{"formula": "CoB", "sg": "Pnma", "xc": "DFT (PBEsol)", "volume [Å³/atom]": 8, "experiment": "volume 7.86 Å³/atom (diffraction)"}
{"formula": "monoclinic Lu2MgPtO6", "sg": "P2_1/c", "xc": "r2SCAN meta-GGA", "volume [Å³/atom]": 11}
{"formula": "orthorhombic NbNiGa", "sg": "Cmcm", "xc": "DFT (PBE)", "volume [Å³/atom]": 14}
{"formula": "CsTaSe3", "sg": "Cmc21", "xc": "r2SCAN+rVV10", "volume [Å³/atom]": 30}
{"formula": "LaZn", "sg": "Pnma", "xc": "r2SCAN meta-GGA", "volume [Å³/atom]": 26, "experiment": "LaZn (Pm-3m): volume 26.37 Å³/atom (diffraction)"}
{"formula": "tetragonal Rb2CuAlP2", "sg": "P4_2/m", "xc": "HSE06 hybrid DFT", "volume [Å³/atom]": 27}
{"formula": "orthorhombic lanthanum mononitride (LaN)", "sg": "Pnma", "xc": "optB88-vdW", "volume [Å³/atom]": 19, "experiment": "LaN (Fm-3m): volume 18.30 Å³/atom (diffraction)"}
{"formula": "orthorhombic nickel cyanamide (NiCN2)", "sg": "Pnnm", "xc": "r2SCAN+rVV10", "volume [Å³/atom]": 9, "experiment": "NiCN2 (P63/mmc): volume 9.98 Å³/atom (293 K, diffraction)"}
{"formula": "monoclinic AgBiF5", "sg": "C2/c", "xc": "r2SCAN+D4", "volume [Å³/atom]": 17}
{"formula": "orthorhombic caesium tetrachloromercurate (Cs2HgCl4)", "sg": "Ama2", "xc": "r2SCAN+rVV10", "volume [Å³/atom]": 36, "experiment": "Cs2HgCl4 (Pnma): volume 35.76 Å³/atom (295 K, diffraction)"}
{"formula": "orthorhombic TbPtGe", "sg": "Imm2", "xc": "DFT (PBE)", "volume [Å³/atom]": 20, "experiment": "TbPtGe (Pnma): volume 18.98 Å³/atom (diffraction)"}
{"formula": "CaCr2P2", "sg": "I4/mmm", "xc": "r2SCAN meta-GGA", "volume [Å³/atom]": 17}
{"formula": "monoclinic LuCu5S4", "sg": "P2/c", "xc": "r2SCAN meta-GGA", "volume [Å³/atom]": 17}
{"formula": "triclinic NaMnSbO3", "sg": "P-1", "xc": "r2SCAN+U", "volume [Å³/atom]": 17}
{"formula": "monoclinic Ba2Lu3F13", "sg": "C2/m", "xc": "DFT (PBE)", "volume [Å³/atom]": 15}
{"formula": "trigonal Fe15MoO24", "sg": "P3m1", "xc": "r2SCAN+U", "volume [Å³/atom]": 11}
{"formula": "tetragonal HoCd2Si2", "sg": "I4/mmm", "xc": "r2SCAN meta-GGA", "volume [Å³/atom]": 20}
{"formula": "hexagonal K3YIr2O9", "sg": "P6_3/mmc", "xc": "r2SCAN meta-GGA", "volume [Å³/atom]": 14}
{"formula": "rock salt calcium monotelluride", "sg": "Fm-3m", "xc": "HSE06 hybrid DFT", "volume [Å³/atom]": 32, "experiment": "volume 31.93 Å³/atom (diffraction)"}
{"formula": "K11Sb4", "sg": "Pm-3m", "xc": "r2SCAN meta-GGA", "volume [Å³/atom]": 40}
{"formula": "KNaSO4", "sg": "I-4", "xc": "r2SCAN meta-GGA", "volume [Å³/atom]": 16, "experiment": "KNaSO4 (P3m1): volume 13.96 Å³/atom (diffraction)"}
{"formula": "perovskite-type LuRh3B", "xc": "r2SCAN meta-GGA", "volume [Å³/atom]": 14, "experiment": "volume 14.16 Å³/atom (diffraction)"}
{"formula": "tetragonal Ca2Y2Sn2O", "sg": "I4/mmm", "xc": "r2SCAN+rVV10", "volume [Å³/atom]": 24}
{"formula": "cubic MgPd2Al", "sg": "Fm-3m", "xc": "r2SCAN meta-GGA", "volume [Å³/atom]": 15}
{"formula": "Ag6V2F9", "sg": "C2/c", "xc": "r2SCAN+U", "volume [Å³/atom]": 14}
{"formula": "tetragonal Na5CoO2S", "sg": "P4/mmm", "xc": "r2SCAN meta-GGA", "volume [Å³/atom]": 18, "experiment": "volume 18.92 Å³/atom (diffraction)"}
{"formula": "orthorhombic YbMgSn", "sg": "Pnma", "xc": "r2SCAN meta-GGA", "volume [Å³/atom]": 26}
{"formula": "rhombohedral diiron trioxide (Fe2O3)", "sg": "R3m", "xc": "r2SCAN+U", "volume [Å³/atom]": 11, "experiment": "Fe2O3 (R-3c): volume 10.06 Å³/atom (diffraction)"}
{"formula": "tetragonal CuNiF4", "sg": "I4_1md", "xc": "r2SCAN+U", "volume [Å³/atom]": 11}
{"formula": "orthorhombic barium manganese tetrafluoride (BaMnF4)", "sg": "Cmc2_1", "xc": "r2SCAN meta-GGA", "volume [Å³/atom]": 16, "experiment": "volume 16.13 Å³/atom (296 K, diffraction)"}
{"formula": "rhombohedral Y3Ag3Sn2Se8", "sg": "R-3m", "xc": "r2SCAN+rVV10", "volume [Å³/atom]": 25}
{"formula": "monoclinic Na3AgFe2O6", "sg": "C2/m", "xc": "r2SCAN+U", "volume [Å³/atom]": 11}